DFT results

ordered Cd0.5Hg0.5S0.25Se0.25Te0.5 (No. 38) was studied in mBEEF, where its formation enthalpy equals -0.40 eV atom⁻¹.

Within HSE06, HfV2Mn (No. 71) is found to have a mean atomic volume of 14.4 Å³/atom.

V6IrCo (Pm-3) was studied in HISS, where its density of states N(E) averaged over approximately E_F ± 0.2 eV equals 0.246 states/eV per atom.

Ga3B2P5 (No. 160) was studied in PET-OMat-S (machine-learned potential), where its bulk modulus B equals 99 GPa.

rhombohedral aluminum carbide (-1.2% strain applied along the [11-20] axis) was studied in PET-OMAD-S (machine-learned potential), where its mean atomic volume equals 11.4 Å³/atom. Experimentally, unstrained Al4C3 (R-3m) has a volume of 11.42 Å³/atom (diffraction).

Within LDA, CrP (Cmcm) (remark: doubtful: it includes the strain energy of another functional's geometry) is found to have a formation enthalpy of -0.40 eV atom⁻¹. When CrP (Pnma) is measured, the formation enthalpy is -0.5529 eV/atom (298 K).

BaMg2Ge2 (Fmmm) was studied in PBEsol, where its density of states N(E) averaged over approximately E_F ± 0.4 eV equals 0.361 states/eV per atom.

Within PBEsol, Ba2SeH2 (No. 139) (ε_biax = +0.5% in the (100) plane) is found to have a wavenumber of the lowest-lying optical phonon at the Brillouin zone centre (negative if imaginary) of 72.12 cm^-1.

Within MACE-MPA-0+D3(BJ) (machine-learned potential), Hg3ZnTe4 (Amm2) (at 1 GPa) (remark: without LO-TO splitting) is found to have a highest optical phonon frequency at Γ of 167 cm^-1.

Within PBEsol+SOC, silver indium telluride (AgInTe2) (No. 160) (remark: doubtful: it includes the strain energy of another functional's geometry) is found to have a formation enthalpy of -0.16 eV atom⁻¹. Measurements on AgInTe2 (I-42d) find a formation enthalpy of -123 kJ/mol.

LaInCu2O4 (No. 164) was studied in PBEsol, where its elastic Debye temperature θ_D equals 267.2 K.

Rb2SrMgSb2 (No. 115) was studied in optB88-vdW (remark: doubtful: it includes the strain energy of another functional's geometry), where its formation enthalpy equals -0.81 eV atom⁻¹.

Within LDA, calcium pyroantimonate (Ca2Sb2O7) (No. 12) is found to have a calculated minimum direct band gap of 2.566 eV.

ordered WSi0.5Ge0.5 (No. 65) was studied in PBEsol, where its mean atomic volume equals 14.8 Å³/atom.

2H-SiC (P63mc) (+1.6% biaxial strain in the (11-20) plane) was studied in WC, where its strain-induced change in total energy equals 8.983 meV/atom and its average in-plane stress (σ_xx + σ_yy)/2 (tensile > 0) equals 8.303 GPa.

Within HLE17, SrThF6 (No. 225) is found to have a calculated band-gap energy of 6.25 eV.

Within r²SCAN, Na2AgF3 (No. 71) is found to have an effective mass of electrons of 0.56 m0.

Within r²SCAN, LaPd4In2 (No. 139) is found to have a unit-cell parameter a of 6.849 Å, a c-axis lattice parameter of 5.750 Å, a density ρ of 9.779 g/cc and an average nearest-neighbor distance ⟨d_NN⟩ of 2.805 Å.

Within LDA, ordered Mg0.5Cd0.25Zn0.25S (No. 160) is found to have a mean atomic volume of 17.1 Å³/atom.

Ba2CuAgCd2S5 (Cm) was studied in HSE06, where its calculated band-gap energy equals 2.05 eV.

BeZn4SSe4 (R3m) was studied in HSE06, where its C13 equals 38.23 GPa, its C33 equals 132.9 GPa, its C44 equals 29.11 GPa, its Hill-averaged Poisson ratio equals 0.289, its longitudinal acoustic velocity (polycrystalline average) equals 4.807 km s⁻¹ and its v_t (polycrystal) equals 2.617 km s⁻¹.

Hf4AlSiC2 (P-6m2) (on the lattice of Ti4AlSiC2) was studied in PBEsol, where its room-temperature resistivity equals 14.7 μΩ·cm.

Within PET-OMat-S (machine-learned potential), La4Se3S3 (Pmc21) is found to have a mean atomic volume of 26.9 Å³/atom.

ordered In0.2Al0.8Sb (No. 8) was studied in OFR2, where its formation enthalpy equals -0.21 eV atom⁻¹.